Calculated properties

1. ordered In₀.₈Al₀.₂Sb [R3m]: r2SCAN (remark: doubtful: it includes the strain energy of another functional's geometry) formation energy -0.24 eV per atom
2. RbFe₂TaO₆ [Imm2]: PBE+U magnetic moment 0.00 μB per atom
3. CdSiN₂ [P6̄m2]: PBE+D3(BJ) volume 14.3 Å³ per atom
4. YSc₂N₃ [Immm]: PET-OMAD-S (machine-learned potential) lowest optical phonon at the zone centre (negative if imaginary) 187.7 cm⁻¹
5. FeGa2Te4 [P-42m], +2% biaxial strain in the (001) plane, other dimensions held: PBE density of states within about 0.4 eV of the Fermi level 0.385 states/eV per atom, largest spin moment on one atom 3.074 μB, energy relative to the unstrained cell 4.964 meV/atom, mean in-plane stress, positive in tension 1.302 GPa
6. Pb₄S₂TeSe [Pm]: rVV10 formation energy -0.55 eV per atom
7. CsCl-type SiRu: PET-OMat-S (machine-learned potential) shear modulus (Hill average) 118.0 GPa, Young's modulus (Hill average) 305.6 GPa, elastic constant C11 493.6 GPa, elastic constant C12 126.3 GPa, elastic constant C44 87.07 GPa, Poisson's ratio (Hill average) 0.295
8. CrFeB₈ [P2/m], ε_[100] = +3%, uniaxial: MACE-MPA-0 (machine-learned potential) volume 7.4 Å³ per atom
9. Ru₃Co₂Ga₅ [R3̄m]: SevenNet-0 (machine-learned potential) formation energy -0.33 eV per atom
10. ThNi₂Ge₂ [I4/mmm], biaxially strained by +0.75% in the (001) plane: LAK density of states within about 0.2 eV of the Fermi level 0.517 states/eV per atom
11. Al₃NPAs [P3m1], (0001) biaxial strain, ε∥ = +2%, ε⊥ = 0: LDA energy relative to the unstrained cell 9.122 meV/atom, mean in-plane stress, positive in tension 4.098 GPa
12. TiWO5 [Cc], +0.8% biaxial strain in the (100) plane: PBE+U electron effective mass 1.32 electron masses
13. LiTi₃S₆ [P3̄m1], biaxially strained by +3% in the (0001) plane: r2SCAN density of states within about 0.2 eV of the Fermi level 0.450 states/eV per atom
14. Ba3ZrTi2O9 [Cmm2], +0.8% biaxial strain in the (100) plane: r2SCAN electron effective mass 0.71 electron masses
15. LaYIn₂O₆ [P3m1], at 9 GPa: PBEsol electron effective mass 0.33 electron masses
16. ordered SnS₁.₅Te₀.₅ [C2], at 1.5 GPa: PBEsol calculated band gap 0.86 eV
17. LaAl₄ [I4/mmm]: PET-OMat-S (machine-learned potential) volume 21.3 Å³ per atom
18. RhCo₃ [P2₁/m]: LDA calculated band gap 0.00 eV
19. SnCdSeTe [Pmm2]: r2SCAN calculated band gap 0.00 eV
20. Nb₃TiO₈ [Cmmm], ε_[010] = -4.5%, uniaxial: PBE density of states within about 0.4 eV of the Fermi level 0.625 states/eV per atom, energy relative to the unstrained cell 27.82 meV/atom, uniaxial stress, positive in tension -15.69 GPa
21. K₂Li₃GaO₄ [P2₁/c], biaxially strained by +0.8% in the (001) plane: PET-OMat-S+D3(BJ) (machine-learned potential) energy relative to the unstrained cell 0.571 meV/atom, mean in-plane stress, positive in tension 0.927 GPa
22. ordered Si₀.₅Ge₀.₅ [P6₃/mmc]: PBEsol (remark: doubtful: it includes the strain energy of another functional's geometry) energy relative to the Imm2 structure 262.7 meV/atom
23. ordered ZnS₀.₄Se₀.₆ [I4̄m2], (100) biaxial strain, ε∥ = +1.5%, ε⊥ = 0: HSE06 calculated smallest direct gap 2.373 eV; vs experiment: ZnS0.4Se0.6 (alloy, F-43m): band gap 2.83 eV (film, optical transmittance)
24. Pb₂RuNbO₆ [P4/mmm], biaxially strained by -1% in the (001) plane: PBE lattice constant a 4.012 Å, lattice constant c 8.071 Å, density 9.002 g/cm³, mean distance to the nearest neighbour 2.139 Å, shortest distance from O to its first shell of neighbours 1.985 Å, longest distance from O to its first shell of neighbours 2.051 Å
25. Ti₅MoC₆ [C2/m]: PBE density of states within about 0.4 eV of the Fermi level 0.291 states/eV per atom
26. TaSiCSn [P3m1]: PBEsol formation energy 0.61 eV per atom
27. GeSb₂Se₂Te₂ [R3̄m], at 3 GPa: revTPSS density of states within about 0.2 eV of the Fermi level 0.447 states/eV per atom
28. Be5Hf [P6/mmm]: PBEsol lattice constant a 4.501 Å, lattice constant c 3.423 Å, density 6.181 g/cm³, mean distance to the nearest neighbour 2.224 Å; vs experiment: a = 4.534, c = 3.471 Å (CaZn5 type, X-ray diffraction), density 6.006 g/cm³ (X-ray density)
29. B₈N₇P [Cm]: GFN1-xTB (tight binding) calculated smallest direct gap 4.248 eV
30. ZrNbO₄ [P4̄m2]: LAK density of states within about 0.2 eV of the Fermi level 0.670 states/eV per atom
31. WS2 [P63/mmc], at 1 GPa: PBE+D3(BJ) volume 17.1 Å³ per atom; vs experiment: WS2 (P63/mmc) at ambient pressure: volume 17.68 Å³/atom (diffraction)
32. InSbTe₃ [Amm2]: LDA (remark: doubtful) density of states within about 0.2 eV of the Fermi level 0.230 states/eV per atom